Simulation summary

Al$_4$SbBi$_3$ in P-43m by TASK => average electron effective mass 0.06 mₑ
CaLaIr in I4mm, on the lattice of CaLaNi by DFT (PBEsol) (remark: doubtful) => density of states N(E) averaged over approximately E$_F$ ± 0.2 eV 0.650 states/eV per atom, mean Fermi velocity ⟨v$_F$⟩ 2.200 10⁵ m/s
HfNb2Mo in P4/mmm by rMS-RPBEl => density of states N(E) averaged over approximately E$_F$ ± 0.2 eV 1.204 states/eV per atom, mean Fermi velocity ⟨v$_F$⟩ 4.236 10⁵ m/s
Sc2ZnIn in P4/mmm by hybrid DFT (HSE06) => average volume per atom 20.5 Å³/atom
PbSnSSe in R-3m by DFT (r2SCAN) => average volume per atom 27.0 Å³/atom
La$_4$S$_2$TeSeH$_4$ in C2/m, +1.5% biaxial strain in the (010) plane, other dimensions held by SevenNet-0 (machine-learned potential) => strain energy 4.075 meV atom⁻¹, mean in-plane stress σ$_∥$ (positive = tensile) 2.177 GPa
ZnAl2GeN4 in Pm by DFT (PBEsol) (remark: without LO-TO splitting) => ω$_{max}$(Γ) 798 cm-1
Bi$_2$Sb$_4$O$_8$Te in P-1 by DFT (PBEsol) => B$_0$ 20 GPa
AgScTe$_2$ in P-4m2 by mBEEF => ΔE$_f$ -0.81 eV atom⁻¹
YCu$_2$Pb in Fm-3m by DFT (LDA) => ΔE$_f$ -0.22 eV atom⁻¹
ordered Na$_{0.5}$Li$_{0.5}$TaS$_2$ in P-3m1 by mBEEF => average electron effective mass 0.56 mₑ
Mg2Ta2O7 in C2/m by MACE-MPA-0 (machine-learned potential) (remark: without LO-TO splitting) => ω$_{max}$(Γ) 894 cm-1
Cu2Sb-type MnAlGe, +2% uniaxial strain along [001] by AM05 => total magnetic moment per atom 0.73 Bohr magnetons per atom [experimental value: unstrained MnAlGe (Cu2Sb type, P4/nmm): saturation moment per atom = 0.567 μB]
ordered Zr$_{0.5}$Ti$_{0.5}$GeO$_4$ in I-4 by DFT (r2SCAN) => theoretical E$_g$ 3.04 eV
TiMo$_3$ in P4/mmm by hybrid DFT (HSE06) (remark: doubtful: it includes the strain energy of another functional's geometry) => energy relative to the Immm phase 48.77 meV atom⁻¹
Fe$_4$Al$_3$ in I4/mmm, +3% uniaxial strain along [001] by v2-sregTM => density of states N(E) averaged over approximately E$_F$ ± 0.2 eV 0.504 states/eV per atom, spin polarisation near the Fermi level -8.67 %, highest spin moment of any atom 2.400 μB
Sn4Ge7Si in P3m1 by DFT (PBEsol) => softest optical mode frequency at q = 0 (negative if unstable) 26.46 cm-1
FeIr7 in Fm-3m by hybrid DFT (HSE06) (remark: not the ground state) => C44 272.7 GPa, highest spin moment of any atom 3.740 μB, Voigt-Reuss-Hill Poisson ratio ν$_{VRH}$ 0.240, polycrystalline longitudinal elastic wave velocity v$_l$ 5.626 km s⁻¹, S-wave velocity of the polycrystalline material 3.291 km s⁻¹, Debye temperature from elastic wave velocities 451.6 K
VRh in P2/m, +2% biaxial strain in the (001) plane, other dimensions held by DFT (PBEsol) => softest optical mode frequency at q = 0 (negative if unstable) 111.7 cm-1
Cs$_2$AuCuSe$_2$ in C2/m by SevenNet-0 (machine-learned potential) (remark: without LO-TO splitting) => ω$_{max}$(Γ) 256 cm-1
SrPdBr$_6$ in R-3m by DFT (r2SCAN) => density ρ 4.070 g/cm³, average nearest-neighbor distance 2.572 Å, lattice parameter a 11.25 Å, unit-cell edge length c 7.516 Å, average distance from the Br site to its first coordination shell 2.498 Å
NaSi in P3m1 by rev-vdW-DF2 => average volume per atom 26.0 Å³/atom [experimental value: NaSi (C2/c): volume = 24.23 Å³/atom (293 K, diffraction)]
ordered Ba$_{0.5}$Sr$_{0.5}$CuCrAs$_2$ in C222 by r²SCAN+rVV10 => total magnetic moment per atom 0.60 Bohr magnetons per atom
NaBaAs in P4/nmm by DFT (PBEsol) => average electron effective mass 0.27 mₑ
SrCdO2 in P3121 by hybrid DFT (HSE06) => theoretical E$_g$^dir 2.859 eV
GaAl$_2$B$_2$Sb$_5$ in R3m, -0.5% uniaxial strain along [0001] by DFT (r2SCAN) => average volume per atom 24.6 Å³/atom
Sr3OS2 in P-3m1 by SevenNet-0 (machine-learned potential) => B$_0$ 62 GPa
ordered ZrGa$_{0.5}$Al$_{1.5}$ in R-3m by DFT (PBEsol) => B$_0$ 121 GPa
AlPS$_2$Se$_2$ in C2 by DFT (r2SCAN) => ΔE$_f$ -0.59 eV atom⁻¹
Ca$_2$PtZn in Amm2 by DFT (PBEsol) => density of states N(E) averaged over approximately E$_F$ ± 0.2 eV 0.556 states/eV per atom, mean Fermi velocity ⟨v$_F$⟩ 4.558 10⁵ m/s, polycrystalline shear modulus in the Voigt-Reuss-Hill approximation 22.59 GPa, E$_{Hill}$ 58.72 GPa, direction-averaged Drude plasma frequency 4.285 eV, bulk resistivity × MFP, directional mean 15.61 10⁻¹⁶ Ω m²
SrO$_2$ in Cmcm by PBEsol+D3 (remark: doubtful: it relaxed to a cell whose proportions differ from the given one's by over 8%) => softest optical mode frequency at q = 0 (negative if unstable) 64.01 cm-1
MoPAs in Cmc2$_1$, -1.5% biaxial strain in the (001) plane by DFT (r2SCAN) => softest optical mode frequency at q = 0 (negative if unstable) 148.7 cm-1